Formula & Symmetry & Case & measured & Method & Remark & net magnetic moment μ [μB per atom] \\
\hline
CFTS & Fmm2 & - & - & LAK & - & 0.0 \\
Co & Fm-3m & - & saturation moment per atom = 1.7 μB (close-packed cubic) & PBE & - & 1.7 \\
Rb2Mn2FeO4 & C2/c & - & - & PBE+U & - & 0.0 \\
MnOTe & Imm2 & biaxially strained by +2% in the (001) plane, cell otherwise fixed & - & PBEsol & - & 0.0 \\
Sr$_{3}$WV$_{2}$O$_{9}$ & P6$_{3}$/mmc & - & - & r2SCAN & - & 0.0 \\
CoPdB & Ima2 & - & - & PBEsol & - & 0.2 \\
CrMnP$_{2}$S$_{6}$ & C2 & biaxially strained by +1.5% in the (001) plane, cell otherwise fixed & - & rev-vdW-DF2 & - & 0.7 \\
Ba2NiCl4I2 & I4/mmm & - & - & LDA & - & 0.2 \\
MoReS3Se & P3m1 & - & - & PBE+D3(BJ) & - & 0.0 \\
Hf2VNi7 & P-1 & - & - & PBE & - & 0.0 \\
NbV3O8 & P2/m & +3.6% shear strain between [100] and [010] & - & PBEsol & - & 0.3 \\
VNbSe$_{4}$ & Cmmm & biaxial ε$_{∥}$ = +2%, (001) plane & - & LDA & - & 0.0 \\
Ba3Mn4Hg6In & Immm & - & - & PBE & - & 1.1 \\
tetrataenite (NiFe) & - & relaxed from Cmmm & NiFe (alloy, Fm-3m): saturation moment per atom = 1.64 μB (magnetic induction) & LDA & - & 1.5 \\
Ni$_{4}$HCl & P-1 & cell parameters taken from V$_{4}$HCl & - & PBEsol & - & 0.4 \\
tetragonal SnRuSr$_{2}$O$_{6}$ & I4/m & +2.4% axial strain along [100] at fixed cross-section & - & vdW-DF-C09 & not the ground state & 0.2 \\
Mo$_{2}$Co & Fm-3m & - & - & LDA & not the ground state; doubtful & 0.1 \\
Fe3Co3Pt2 & Pmmm & +0.75% uniaxial strain along [100] & - & rSCAN & - & 1.9 \\
bcc iron & Im-3m & - & saturation moment per atom = 2.2 μB (bcc) & revPBE & - & 2.3 \\
Ba$_{4}$Ni$_{2}$Ga$_{2}$O$_{9}$ & Fmmm & - & - & r2SCAN & - & 0.0 \\
awaruite (FeNi$_{3}$) & - & - & saturation moment per atom = 1.2 μB (Cu3Au type, ordered, approximate) & r2SCAN & - & 1.3 \\
Ni$_{6}$GaAl & P4/mmm & pressure: 1.5 GPa & - & r2SCAN & - & 0.2 \\
Ni2Pd & P-6m2 & - & - & PBEsol & - & 0.5 \\
VSnSe4 & P-3m1 & -3.6% biaxial strain in the (0001) plane & - & r2SCAN+rVV10 & - & 0.2 \\
NbReSSe$_{3}$ & P3m1 & - & - & PBE+D3(BJ) & - & 0.0 \\
CdFeTe$_{2}$ & P-4m2 & - & - & PBEsol & - & 0.0 \\
Ca$_{2}$RhO$_{4}$ & Cmce & - & - & PBEsol & - & 0.1 \\
B2 NiMn & Pm-3m & +1% biaxial strain in the (001) plane & - & LDA & - & 2.2 \\
V$_{2}$Se$_{3}$Te & - & atomically thin sheet, both in-plane lattice constants changed by +2.4% & - & PBEsol & - & 0.3 \\
Y$_{2}$Mn$_{2}$S$_{7}$ & Fd-3m & - & - & PBEsol & - & 0.5 \\
copper(II) chloride & - & atomically thin sheet, both in-plane lattice constants changed by +2% & - & PBEsol & - & 0.0 \\
Na$_{4}$TiCrO$_{6}$ & C2/c & - & - & PBE+U & - & 0.2 \\